Benchmark for Nb(S2)(P2S6) (Cmce)

Volume: calculated: r2SCAN+rVV10 25.55 Å³/atom | measured: 25.61 Å³/atom (diffraction)